Computed values

BaCaTi2O6 (space group P4/mmm) / PBE / volume: 12 Å³ per atom
β-Si3N4 (space group P63/m), -2% uniaxial strain along [1-100] / PBE (remark: without LO-TO splitting) / highest Γ-point phonon frequency: 1037 1/cm [observed: unstrained Si3N4 (beta, P63/m): highest zone-centre phonon = 1045 cm⁻¹ (ceramic, 300 K, micro-Raman)]
ZrTiSe4 (space group P2/m) / PBE+D3(BJ) / volume: 22 Å³ per atom [observed: volume = 23.13 Å³/atom (diffraction)]
ZrSSe (space group P3m1) / rev-vdW-DF2 / compression modulus: 37 GPa
AuGaS2 (space group R-3m) / PW91 / directionally averaged hole effective mass (harmonic mean): 0.548 m₀
La2PbHfO6 (space group R-3) / LDA / effective mass of electrons: 1.77 m₀
TiMo3N4 (space group P2/m), +0.8% biaxial strain in the (001) plane / optB88-vdW / density of states within about 0.2 eV of the Fermi energy: 0.440 states/eV per atom
NbW2Mo (space group Imm2) / r2SCAN / calculated band gap: 0.0 eV
LiAgCl2 (space group P3m1) / PBE / effective mass of electrons: 0.42 m₀
arsenopyrite FeAsS, -4.5% biaxial strain in the (100) plane, other dimensions held / PBE (remark: doubtful) / directionally averaged hole effective mass (harmonic mean): 1.171 m₀ / total energy per atom referenced to zero strain: 85.35 meV atom⁻¹ / average in-plane stress (tensile positive): -23.34 GPa
Hf3ZrCN3 (space group Pm), +2.4% uniaxial strain along [100] / PET-OMAD-S (machine-learned potential) / total energy per atom referenced to zero strain: 8.846 meV atom⁻¹ / σ_uniaxial (tensile > 0): 10.12 GPa
GeSi3 (space group Pmm2), at 4 GPa / PBE (remark: doubtful) / effective mass of electrons: 0.32 m₀
TiNbN2 (space group P4/mmm) / r2SCAN / density of states within about 0.2 eV of the Fermi energy: 0.457 states/eV per atom / ⟨vF⟩: 7.979 10⁵ m/s
ZrCr4N5 (space group I4/mmm) / LDA / ΔEf: -0.9 eV/atom
ZnCd3Te4 (space group P-43m), -3.6% uniaxial strain along [110] / PBE / volume: 34 Å³ per atom
CaCuAlSb2 (space group P3m1), +0.75% biaxial strain in the (0001) plane / vdW-DF-C09 / calculated band gap: 0.0 eV